DFT results

When Sc3InYN5 in R3m is calculated with PBE, the computed direct band gap is 1.349 eV.
When Hf2ZrNbO8 in P-4m2 (-1.2% biaxial strain in the (001) plane) is calculated with PBEsol, the a-axis length is 3.513 Å, the cell length c is 10.25 Å, the density is 8.780 g/cc, the mean nearest-neighbour distance is 2.045 Å, the shortest Zr–neighbor distance in the first coordination shell is 2.059 Å and the largest Zr–ligand distance in the first coordination shell is 2.059 Å.
We ran LDA on MoAsF in R3m (+2.25% uniaxial strain along [1-100], other dimensions held) and found that its energy relative to the unstrained structure is 5.084 meV/atom and its uniaxial stress σ (positive in tension) is 4.620 GPa.
When Co3Ge2Se2 in R-3m (+2.4% uniaxial strain along [0001]) is calculated with PET-OMat-S (machine-learned potential), the V/N is 15.2 Å^3/atom.
We ran MACE-MPA-0 (machine-learned potential) on rock-salt lanthanum antimonide in Fm-3m and found that its incompressibility is 50 GPa. When it is measured, the bulk modulus is 71.5 GPa (powder, high-pressure X-ray diffraction).
We ran PBEsol on orthorhombic ruthenium diboride (+2% uniaxial strain along [001], other dimensions held) and found that its computed E_gap is 0.00 eV. Experiment gives unstrained RuB2 (Pmmn) a band gap of 0 eV (a metal, no gap).
We ran vdW-DF-cx on BiVO4 (BVO) in Cmmm (remark: doubtful: the gap is so narrow that the bands may be crossed or inverted) and found that its computed direct band gap is 0.240 eV.
We ran rSCAN on V3Re in P4/mmm (on the lattice of Mo3Re) and found that its average DOS within approximately ±0.2 eV of the Fermi level is 1.304 states/eV per atom and its mean carrier speed at the Fermi energy is 3.294 10⁵ m/s.
When EuNiAs in P6_3/mmc is calculated with PBE+U, the V/N is 21.2 Å^3/atom.
We ran rigid-ion Morse (force field) on BaTiO3 in Amm2 (+0.75% uniaxial strain along [001]) (remark: doubtful) and found that its energy relative to the unstrained structure is 0.511 meV/atom and its uniaxial stress σ (positive in tension) is 1.705 GPa.
When Ga3AlPAs3 in Amm2 (-1.6% uniaxial strain along [010]) is calculated with HSE06@PBE, the computed E_gap is 1.40 eV.
When CaCdSn in P-62m is calculated with r2SCAN, the average DOS within approximately ±0.2 eV of the Fermi level is 0.089 states/eV per atom.